Computed values

With SCAN, we obtain for KGaPbS4 (potassium gallium lead sulfide) in I-4, No. 82 (in the unit cell of KGaSnS4) a hole effective mass (harmonic mean over directions) of 1.516 mₑ.

With DFT-LDA, we obtain for WSe2 (tungsten selenide) in P-6m2, No. 187 (external pressure of 1 GPa) a hole effective mass (harmonic mean over directions) of 0.834 mₑ. Experiment gives WSe2 (1H monolayer, P63/mmc) a hole mass of 0.4 m_e (monolayer, doped, scanning SET compressibility).